Benchmark for CsCrI3 (P63/mmc)

### Lattice constant c
| source | value | notes |
|---|---|---|
| PBEsol | 6.703 Å | calculated |
| experiment | 6.917 Å | α, single crystal, X-ray diffraction |

### Lattice constant a
| source | value | notes |
|---|---|---|
| PBEsol | 7.975 Å | calculated |
| experiment | 8.107 Å | diffraction structure refinement |